DFT results

BaSn5 (P6/mmm)
functional: linear response in PBEsol
λ: 0.83
observed: electron–phonon coupling constant 0.65 (single crystal, by McMillan's formula, McMillan equation with mu* = 0.10)

In2Sb2Se5 (P-3m1)
functional: r²SCAN+rVV10
enthalpy of formation: -0.39 eV atom⁻¹

Mg3HgS4 (P-43m)
functional: r²SCAN
theoretical Kane energy at the minimum direct band gap: 8.13 eV

GeV2O7 (Pa-3)
functional: HSE
theoretical direct gap Eg^dir: 4.10 eV
mass per unit volume: 3.25 g cm⁻³
energy relative to competing phases: -5 meV per atom